Calculated properties

- Be₄NiSi (F-43m): PW91 (remark: doubtful) density of states within about 0.4 eV of the Fermi level 0.248 states/eV per atom
- δ3-molybdenum mononitride, neutral molybdenum vacancy (site 1 of 2), 32-atom simulation cell: vdW-DF-C09 density of states within about 0.4 eV of the Fermi level 0.437 states/eV per atom
- ordered Sn₀.₂₅Ge₀.₅Si₀.₂₅O₂ (Pmmm): MACE-MPA-0+D3(BJ) (machine-learned potential) elastic Debye temperature 704.0 K
- ordered Ge₀.₂₅Si₀.₇₅(100) slab (P2/m), 6.4 Å slab, dangling bonds saturated with H: DFT (PBE) electron affinity 3.51 eV
- Ta₂Ti(0001) slab (P-3m1), thickness t = 8.5 Å: EAM (force field) surface energy 2.35 J/m²
- MnS (R-3m): DFT (r2SCAN) largest spin moment on one atom 4.268 μB [experimental value: MnS (Fm-3m): ordered moment = 4.54 μB (powder, for Mn, 4.2 K, neutron diffraction)]
- CuSn, thin film exposing the (10-10) face, about 11 Å thick, with aluminum in place of the outermost tin: DFT (PBE) work function 4.13 eV
- FeLaSi (P4/nmm): DFT (PBEsol) (remark: doubtful) density of states within about 0.4 eV of the Fermi level 0.824 states/eV per atom